{"formula": "PtNiCu₃Al₅", "sg": "Cm", "xc": "r2SCAN", "density of states within about 0.2 eV of the Fermi level [states/eV per atom]": 0.275}
{"formula": "COSe", "sg": "R3m", "case": "on the lattice of COS", "xc": "HSE06+BSE", "binding energy of the lowest direct exciton [eV]": 3.286, "energy of the lowest bright exciton [eV]": 4.244}
{"formula": "Ti₆CrWFe₄", "sg": "I4/mmm", "xc": "mBEEF", "remark": "doubtful: it includes the strain energy of another functional's geometry", "energy of formation [eV per atom]": -0.2}
{"formula": "Sb2B2P3As", "sg": "P3m1", "xc": "PBEsol", "elastic constant C33 [GPa]": 125.6, "elastic constant C44 [GPa]": 8.06, "Poisson's ratio (Hill average)": 0.311}
{"formula": "orthorhombic tantalum(V) nitride", "xc": "HSE12s", "calculated band gap [eV]": 2.3}
{"formula": "CsCl-type RhIn", "sg": "Pm3̄m", "case": "uniaxially strained by +1.5% along [111]", "xc": "r2SCAN", "volume [Å³ per atom]": 17, "experimental value": "unstrained RhIn (Pm-3m): volume 16.32 Å³/atom (diffraction)"}
{"formula": "LiYbRhSb", "sg": "F4̄3m", "xc": "r2SCAN+SOC", "remark": "4f moments left out", "density of states within about 0.2 eV of the Fermi level [states/eV per atom]": 0.595, "largest spin moment on one atom [μB]": 0.010}
{"formula": "Ca₂CrAs₃", "sg": "P1̄", "xc": "LDA", "energy of formation [eV per atom]": -0.7}
{"formula": "MgZn2Cl6", "sg": "C2/m", "case": "-1.5% biaxial strain in the (001) plane", "xc": "PBE0", "calculated band gap [eV]": 6.7}
{"formula": "W₂GaC", "sg": "R3̄m", "xc": "r2SCAN-L", "calculated band gap [eV]": 0.0}
{"formula": "FeNi₅", "sg": "Cmmm", "xc": "EAM (force field)", "volume [Å³ per atom]": 11}
{"formula": "Cs₂UI₆", "sg": "P3̄m1", "xc": "SevenNet-0 (machine-learned potential)", "energy of formation [eV per atom]": -1.4}
{"formula": "PbSn2HgSe4", "sg": "P2/m", "xc": "r2SCAN", "calculated band gap [eV]": 0.0}
{"formula": "YAgSn", "sg": "P6₃mc", "case": "+3.6% (0001) biaxial strain", "xc": "PBEsol", "density of states within about 0.2 eV of the Fermi level [states/eV per atom]": 0.209, "energy relative to the unstrained cell [meV/atom]": 33.25, "mean in-plane stress, positive in tension [GPa]": 6.064}
{"formula": "molybdenum digermanide (MoGe₂)", "sg": "P6₂22", "case": "+1.5% (0001) biaxial strain", "xc": "r2SCAN", "energy relative to the unstrained cell [meV/atom]": 6.355, "mean in-plane stress, positive in tension [GPa]": 4.366}
{"formula": "Heusler Ni₂FeAl", "xc": "AM05", "energy of formation [eV per atom]": -0.3}
{"formula": "SbAlBr₆", "sg": "C2/m", "xc": "vdW-DF-C09", "remark": "doubtful", "hole mass (harmonic mean over directions) [m_e]": 2.002}
{"formula": "TiRhCoGe", "sg": "R3m", "case": "+1.6% biaxial strain in the (0001) plane, other dimensions held", "xc": "PBEsol", "remark": "doubtful", "hole mass (harmonic mean over directions) [m_e]": 0.477, "energy relative to the unstrained cell [meV/atom]": 9.235}
{"formula": "HgInPb", "sg": "C2/m", "xc": "PBEsol", "calculated band gap [eV]": 0.0}
{"formula": "C4H12F4O2S2Sn2", "sg": "P-1", "xc": "HSE06+BSE", "binding energy of the lowest direct exciton [eV]": 1.753, "energy of the lowest bright exciton [eV]": 3.599, "refractive index at 589 nm with excitons": 1.906}
{"formula": "C8H2Cl4O4", "sg": "C2/m", "xc": "HSEsol", "calculated band gap [eV]": 4.5}
{"formula": "ytterbium(II) chloride (YbCl₂)", "sg": "Pnnm", "case": "fixed YbBr₂ cell", "xc": "PBEsol", "bulk modulus [GPa]": 17}
{"formula": "Cs₄CdIn₂Cl₁₂", "sg": "R3̄m", "xc": "PBEsol", "energy of formation [eV per atom]": -1.6}
{"formula": "Bi₂PS₂", "sg": "C2/m", "xc": "BLYP", "remark": "doubtful: the gap is so narrow that the bands may be inverted", "mean electron mass [electron masses]": 0.23}
{"formula": "VGaF3", "sg": "Pm-3m", "case": "-1% biaxial strain in the (001) plane", "xc": "r2SCAN", "volume [Å³ per atom]": 14}
{"formula": "Be₂BO₃H", "sg": "R3̄c", "case": "+1.5% (0001) biaxial strain", "xc": "r2SCAN", "mean electron mass [electron masses]": 1.36}
{"formula": "ordered Sn₀.₁₂₅Si₀.₈₇₅", "sg": "P4̄m2", "case": "fixed GeSi₇ cell", "xc": "r2SCAN", "bulk modulus [GPa]": 113}
{"formula": "UCoGa", "sg": "P6̄2m", "xc": "optB88-vdW+SOC", "density of states within about 0.2 eV of the Fermi level [states/eV per atom]": 1.487, "largest spin moment on one atom [μB]": 1.028, "largest orbital moment on one atom, in size [μB]": 0.993}
{"formula": "Hg3Be5S7Se", "sg": "P3m1", "xc": "PET-MAD-S 1.6 (machine-learned potential)", "remark": "without LO-TO splitting", "top optical phonon [cm⁻¹]": 647}
{"formula": "CrHfCN", "sg": "I4̄m2", "xc": "PBEsol", "remark": "doubtful: it relaxed to a cell whose proportions differ from the given one's by over 8%", "volume [Å³ per atom]": 10}
{"formula": "PuIn₂", "sg": "Fd3̄m", "xc": "LDA", "energy of formation [eV per atom]": -0.2}
{"formula": "Ag₂PtI₃Br", "sg": "Amm2", "xc": "r2SCAN", "energy of formation [eV per atom]": -0.3}